Simulation summary

monoclinic barium carbonate (space group #11) / DFT-r2SCAN / lattice parameter along the a axis: 4.553 Å / b: 5.298 Å / cell parameter along the c axis: 6.883 Å / ρ: 4.176 g cm⁻³ / avg. NN distance rNN: 1.572 Å / cell angle beta (conventional cell): 109.1 degrees; vs observed: BaCO3 (Pnma): density = 4.29 g/cm³ (293 K)
wurtzite aluminium phosphide / DFT-r2SCAN / lattice parameter along the a axis: 3.862 Å / cell parameter along the c axis: 6.346 Å / ρ: 2.348 g cm⁻³ / avg. NN distance rNN: 2.367 Å / average distance from Al to its 4 nearest neighbors: 2.370 Å; vs observed: AlP (cubic, F-43m): density = 2.4 g/cm³ (300 K)
intermetallic TiCo₂Al₃ (space group #123) / DFT-r2SCAN / lattice parameter along the a axis: 2.809 Å / cell parameter along the c axis: 9.748 Å / ρ: 5.327 g cm⁻³ / avg. NN distance rNN: 2.508 Å / average distance from Co to its 8 nearest neighbors: 2.448 Å
barium tantalum tin oxide (Ba₂TaSnO₆) (space group #123), at 8 GPa / DFT-r2SCAN / lattice parameter along the a axis: 4.085 Å / cell parameter along the c axis: 8.173 Å / ρ: 8.161 g cm⁻³ / avg. NN distance rNN: 2.188 Å / min. O–1NN distance: 1.965 Å / distance from oxygen to the furthest atom in its first coordination sphere: 2.043 Å
YC₂ (yttrium dicarbide) (space group #12) / DFT-r2SCAN / lattice parameter along the a axis: 5.164 Å / b: 5.081 Å / cell parameter along the c axis: 6.136 Å / ρ: 4.734 g cm⁻³ / avg. NN distance rNN: 1.688 Å / cell angle beta (conventional cell): 100.2 degrees; vs observed: YC2 (I4/mmm): density = 4.58 g/cm³ (X-ray density)
cubic gallium antimonide, +2.4% biaxial strain in the (111) plane / DFT-r2SCAN / lattice parameter along the a axis: 6.210 Å / ρ: 5.315 g cm⁻³ / avg. NN distance rNN: 2.660 Å / min. Sb–1NN distance: 2.660 Å / distance from antimony to the furthest atom in its first coordination sphere: 2.699 Å / out-of-plane strain normal to (111): -1.021 %; vs observed: unstrained GaSb (sphalerite, F-43m): density = 5.66 g/cm³; unstrained GaSb (zincblende, F-43m): a = 6.095 Å (77 K)
ordered In₀.₂₅Al₀.₇₅As₀.₅Sb₀.₅ (space group #8) / DFT-HSE06 / lattice parameter along the a axis: 15.70 Å / b: 4.263 Å / cell parameter along the c axis: 7.352 Å / ρ: 4.477 g cm⁻³ / avg. NN distance rNN: 2.544 Å / cell angle beta (conventional cell): 117.4 degrees
Li₃Sc₃Ag₃Al₂Ga (space group #44) / DFT-r2SCAN / lattice parameter along the a axis: 4.554 Å / b: 13.67 Å / cell parameter along the c axis: 6.443 Å / ρ: 4.994 g cm⁻³ / avg. NN distance rNN: 2.770 Å / min. Ga–1NN distance: 2.766 Å
RuIr (space group P3m1) / DFT-r2SCAN / lattice parameter along the a axis: 2.693 Å / cell parameter along the c axis: 13.24 Å / ρ: 17.56 g cm⁻³ / avg. NN distance rNN: 2.668 Å
CsNaSeF₆ (space group #149), +1% biaxial strain in the (0001) plane / DFT-r2SCAN / lattice parameter along the a axis: 5.822 Å / cell parameter along the c axis: 6.260 Å / ρ: 3.152 g cm⁻³ / avg. NN distance rNN: 2.109 Å / min. Cs–1NN distance: 3.009 Å / distance from cesium to the furthest atom in its first coordination sphere: 3.009 Å
Al₂BP₃ (space group #44), +1.5% biaxial strain in the (001) plane / DFT-PBEsol / lattice parameter along the a axis: 3.638 Å / b: 11.10 Å / cell parameter along the c axis: 5.184 Å / ρ: 2.502 g cm⁻³ / avg. NN distance rNN: 2.124 Å / min. Al–1NN distance: 2.339 Å
pyrochlore-type scandium disilicate / DFT-HSE06 / lattice parameter along the a axis: 9.269 Å / ρ: 4.304 g cm⁻³ / avg. NN distance rNN: 1.840 Å / min. Sc–1NN distance: 2.007 Å / distance from scandium to the furthest atom in its first coordination sphere: 2.007 Å; vs observed: a = 9.287 Å (powder, X-ray diffraction), density = 4.28 g/cm³ (pyrochlore)